Simulation summary

1. CsCuPo [C2/m, No. 12]: r2SCAN+rVV10 shifted to the HSE06 gap refractive index extrapolated to infinite wavelength 2.57, clamped-ion dielectric permittivity ε(∞) 6.60, index of refraction n for 589 nm light 2.84, double refraction at long wavelengths 0.615, birefringence (λ = 589 nm) 0.747, absorption threshold for vertical transitions at α = 1 μm⁻¹ 0.97 eV
2. intermetallic BaMg3Rh2 [P6/mmm, No. 191]: DFT (r2SCAN) PDOS(E_F) of barium 5d orbitals per eV per atom of Ba 0.71, PDOS(E_F) of rhodium 4d orbitals per eV per atom of Rh 0.37
3. cobalt manganese sulfide (CoMn2S4) [Imma, No. 74]: DFT (r2SCAN) cell volume per atom 17 A^3/atom
4. B2 iron rhodium [Pm-3m, No. 221]: DFT (r2SCAN) (remark: metallic, and in good metals electrons carry most of the heat) κ_e at 300 K (Wiedemann–Franz, PBEsol) 220 W m-1 K-1, Pugh's ductility index (B/G) 2.50, longitudinal wave velocity 5.80 km s⁻¹, S-wave velocity V_S 2.96 km s⁻¹, average speed of sound 3.32 km s⁻¹, Debye characteristic temperature 416 K, κ_L,min 1.2 W m-1 K-1
5. potassium chromium hydride (K2CrH5) [P4/mmm, No. 123]: DFT (r2SCAN) potassium electric field gradient (V_zz) -2.48 ×10²¹ V/m², K-site field-gradient asymmetry parameter 0.98, magnitude of e²qQ/h at the K site 3.61 MHz, highest NQR transition frequency for K 2.08 MHz, chromium electric field gradient (V_zz) 8.92 ×10²¹ V/m², Cr-site field-gradient asymmetry parameter 0.00
6. YAg2AsSe4 [P2/m]: DFT (r2SCAN) average Bader volume per Ag atom 19.6 Å^3, average Bader volume per Y atom 15.0 Å^3, average Bader volume per As atom 18.4 Å^3, average Bader volume per Se atom 27.6 Å^3
7. Ca2NiAl4Ge2 [I4/mmm]: DFT (r2SCAN) closest Ni–Al contact distance 2.45 Å, closest Al–Ge contact distance 2.70 Å, closest Ca–Ge contact distance 3.00 Å
8. mercury antimonide (HgSb2) [I41/amd, No. 141]: r2SCAN+rVV10 Im ε_inter at ħω = 3 eV 8.7, Im ε_inter at ħω = 5 eV 6.0
9. anglesite (lead sulphate): DFT (r2SCAN) ΔE_hull 0.0 meV per atom, atomisation energy per atom 4.44 eV per atom, ρ 6.30 g/cm3, ΔH_f (incl. SOC) -1.522 eV per atom; vs experimental value: cohesive energy = 2390.4 kJ/mol (298.15 K, atomisation enthalpy at 298 K), density = 6.2 g/cm³ (298 K), formation enthalpy = -219.5 kcal/mol (single crystal, 298 K)
10. intermetallic V2W3Mo3 [Immm, No. 71]: DFT (r2SCAN) resistivity–mean free path product along the worst axis 11.6 ×10⁻¹⁶ Ω m²
11. caesium metavanadate [Pbcm, No. 57]: hybrid DFT (HSE06) computed bandgap 4.7 eV; vs experimental value: band gap = 3.1 eV (powder, 295 K, diffuse reflectance)
12. lanthanum copper zinc oxide (La2CuZnO6) [R-3, No. 148]: hybrid DFT (HSE06) computed bandgap 0.0 eV
13. NaScSn2Cl8 [P2/m]: r2SCAN + SOC r2SCAN band gap with spin-orbit coupling 2.70 eV
14. intermetallic CaLa2MgCo [P4/mmm, No. 123]: DFT (r2SCAN) reflectance at 450 nm 52 %, reflectance at 550 nm 51 %, reflectance at 633 nm 56 %, reflectance at 650 nm 58 %
15. intermetallic SrMg3Pd2 [P6/mmm, No. 191]: DFT (r2SCAN) resistivity–mean free path product along the worst axis 17.0 ×10⁻¹⁶ Ω m², current spin polarisation P 3 %
16. SrPdZn6 [P4/mmm]: DFT (r2SCAN) PDOS(E_F) of strontium 4d orbitals per eV per atom of Sr 0.89, PDOS(E_F) of palladium 4d orbitals per eV per atom of Pd 0.14, PDOS(E_F) of zinc 3d orbitals per eV per atom of Zn 0.007
17. intermetallic Ni5Pt4 [I4/mmm, No. 139]: DFT (r2SCAN) elastic tensor component C11 360 GPa, elastic tensor component C12 151 GPa, elastic tensor component C13 179 GPa, elastic tensor component C33 263 GPa, elastic tensor component C44 98.0 GPa, elastic tensor component C66 61.9 GPa
18. intermetallic SrCu2Bi2 [P21/m, No. 11]: r2SCAN+rVV10 Im ε_inter at ħω = 0.5 eV 47, Im ε_inter at ħω = 0.75 eV 31, Im ε_inter at ħω = 1 eV 14, Im ε_inter at ħω = 1.25 eV 8.5, Im ε_inter at ħω = 1.5 eV 9.5, Im ε_inter at ħω = 2 eV 15
19. La5PSe4 [I4/mmm, No. 139]: r2SCAN+rVV10 volume-normalized absorption cross section of a small nanosphere in water (400–700 nm) 19 μm²/μm³, volume-normalized absorption cross section of a small nanosphere in water (700–1350 nm) 27 μm²/μm³
20. MnSAt [Pmmn, No. 59]: r2SCAN+rVV10 cell volume per atom 27 A^3/atom
21. intermetallic YPd9Bi2 [P4/mmm, No. 123]: DFT (r2SCAN) 4d orbital population per Y atom (occupied states) 1.9, DOS-weighted average of E − E_F over occupied Y 4d states -3.08 eV, 4d orbital population per Pd atom (occupied states) 9.3, DOS-weighted average of E − E_F over occupied Pd 4d states -2.91 eV, 6s orbital population per Bi atom (occupied states) 1.7, DOS-weighted average of E − E_F over occupied Bi 6s states -11.52 eV
22. intermetallic Ta13Nb3 [Amm2, No. 38]: DFT (r2SCAN) D(E_F) with spin-orbit interaction 1.29 per eV per atom, atomization energy per atom with SOC 7.30 eV per atom
23. intermetallic Y2Pt3CuGa4 [P-4m2, No. 115]: DFT (r2SCAN) computed bandgap 0.0 eV
24. beta-dipotassium ditelluride: GW (G0W0 from r2SCAN) computed lowest direct bandgap 2.25 eV, Z(VBM) 0.75, Z_CBM 0.76, computed energy gap including spin-orbit interaction 2.01 eV, computed direct gap E_g,dir with spin-orbit coupling included 2.01 eV